First-principles data

Calculations on Ge1 Li9 Si2 (space group Immm) with r2SCAN meta-GGA yield a volume of 14.5 Å³ per atom.
With PET-OMat-S (machine-learned potential), we obtain for Ge2 La2 N2 Pd1 Pt1 (space group P$\bar{4}$m2) a volume of 17.8 Å³ per atom.
With r2SCAN meta-GGA, we obtain for Ba2 Cd1 P2 (space group Ibam) a volume of 30.8 Å³ per atom.
Calculations on Ag2 Br1 Cl1 (space group I$\bar{4}$2d) with DFT (PBEsol) yield a volume of 27.1 Å³ per atom.
With DFT (PBEsol), we obtain for dicalcium cuprate (space group Immm) a volume of 12.2 Å³ per atom. Measurements on it find a volume of 12.56 Å³/atom (diffraction).
With DFT (PBEsol), we obtain for Co1 Cu3 Ni1 (space group Cm) a volume of 10.9 Å³ per atom.
With MACE-MPA-0 (machine-learned potential), we obtain for Mg2 Pt1 S4 (space group Imma) a volume of 20.7 Å³ per atom.
With r2SCAN meta-GGA, we obtain for Mg5 Ni4 Sr2 Zn1 (space group Cmmm) a volume of 19.8 Å³ per atom.
With SevenNet-0 (machine-learned potential), we obtain for VCo5 (space group C2/m) a volume of 10.8 Å³ per atom.
With PET-OMAD-S+D3(BJ) (machine-learned potential), we obtain for In3GaSe4 (space group Cm) a volume of 26.3 Å³ per atom.
Calculations on Ga2Te5 (space group C2/m) with r²SCAN+D4 yield a volume of 32.4 Å³ per atom.
With PET-OMat-S (machine-learned potential), we obtain for Sc2SbTe (space group P63/mmc) a volume of 25.7 Å³ per atom.